Computed values

HSE gives BaH$_{2}$ (barium dihydride) (Fm$\bar{3}$m) (remark: or more) a minimum vertical separation between the two highest valence bands near the VBM (HSE06) of 3.00 eV. r²SCANh predicts that GaSiS$_{3}$ (P1) has a formation energy per atom of -0.70 eV/atom. r²SCAN gives B2 IrLu (Pm$\bar{3}$m) a net magnetization of 0.00 μB per atom. r²SCAN+rVV10 gives CdK$_{2}$O$_{2}$ (Pbcn) a formation energy per atom of -1.34 eV/atom. r²SCAN+U predicts that Mo$_{2}$Ni$_{2}$CuLaSr$_{2}$O$_{12}$ (P2$_{1}$) has a maximum local magnetic moment of 1.69 μB, a saturation magnetization of 0.00 T and an energetic preference for ferromagnetism over the lowest-lying alternative ordering of -10 meV per magnetic atom. r²SCAN+rVV10 gives Bi$_{4}$Sn$_{2}$Pt$_{3}$Rh$_{3}$ (P$\bar{3}$m1) a K$_{0}$ of 136 GPa. r²SCAN+rVV10 predicts that Ga$_{2}$SbP (Pna2$_{1}$) has a formation energy per atom of -0.32 eV/atom. HSE predicts that Mg2AlGeAs3Te (P21) has a theoretical electronic band gap of 1.10 eV. HSE gives Zn$_{3}$P$_{2}$S$_{8}$ (P$\bar{4}$n2) a theoretical electronic band gap of 3.46 eV. When Zn3P2S8 (P-4n2) is measured, the band gap is 3.12 eV (optical). r²SCAN gives GdHO (F-43m) a rigidity modulus of 74 GPa and a Young's modulus of 187 GPa. r²SCAN predicts that ZnZr$_{3}$ (Pm$\bar{3}$n) has a K$_{0}$ of 100 GPa. GGA-PBEsol predicts that Y2NiCuC2 (I4/mmm) has a rigidity modulus of 66 GPa and a Young's modulus of 170 GPa. r²SCAN predicts that SnRhAg$_{23}$Sb$_{7}$O$_{32}$ (C2) has a formation energy per atom of -0.77 eV/atom. r²SCAN+U gives monoclinic AlTiO3 (Cc) a net magnetization of 0.20 μB per atom. r²SCAN predicts that LaCu3Ti4O12 (Im-3) has an average volume per atom of 10.4 A^3/atom. r²SCAN+rVV10 predicts that Cs6BSb3 (P21/m) has a K$_{0}$ of 15 GPa.